formula, symmetry, system, theory, result, expt.
InSb-IV, "Cmcm, No. 63", (100) face, r²SCAN+rVV10, surface formation energy 0.5 J/m^2, -
1T-ZrTe₂, "P3̄m1, No. 164", -, r²SCAN+rVV10, formation enthalpy -1.1 eV/atom, "formation enthalpy = -294.1 kJ/mol (powder, 298.15 K, fluorine combustion calorimetry)"
MoRu, "Cmmm, No. 65", -, r2SCAN, magnetic moment per atom 0.0 μ_B/atom, -
Sr₁₆Ge₁₅SiO₄₈, "Fm3̄m, No. 225", -, r²SCANh, calculated SOC-corrected band gap 2.08 eV; ρ 6.31 g/cc; formation energy with respect to competing phases 94 meV atom⁻¹, -
Mg2Zn11, Pm-3, (111) surface, r2SCAN, work function φ 4.3 eV, -
Ba₂LuAuO₄, "P4/mmm, No. 123", (100) face, r2SCAN, surface formation energy 0.8 J/m^2, -
chalcopyrite CuBS₂, -, -, r²SCAN+rVV10, surface energy of the most stable (001) termination 0.727 J/m^2, -
beta-As2Te3, R-3m, interstitial Mn, "the study of a defect (r²SCAN+rVV10, against HSE06's band edges)", interstitial E_f at E_F = E_g/2 (elemental chemical potential) -0.36 eV, -
Rh₂Pt₅, "C2/m, No. 12", -, r2SCAN, formation enthalpy 0.0 eV/atom, -
Ag3InI6, C2, (20-1) surface, r²SCAN+rVV10, surface formation energy 0.2 J/m^2, -
MgMoB₄, "P6/mmm, No. 191", (0001) face, r²SCAN+rVV10, surface formation energy 2.0 J/m^2, -
TaV₃C₂, "Imma, No. 74", -, r²SCAN+rVV10, average volume per atom 12 A^3/atom, -
Nd₄SmN₄, "C2/m, No. 12", -, r2SCAN, formation enthalpy -1.4 eV/atom, -
C15 HfNi₂, "Fd3̄m, No. 227", (100) face, RPBE, N adsorption energy (RPBE) -1.35 eV, -
Hf2NiGe2, C2/m, -, r2SCAN, modulus of rigidity (G) 82 GPa; Young's modulus E 210 GPa, -
LaLu31O32(O2)16, Cm, -, r2SCAN, ρ 9.34 g/cc; formation energy with respect to competing phases 29 meV atom⁻¹; cohesive energy of the solid 6.52 eV/atom, -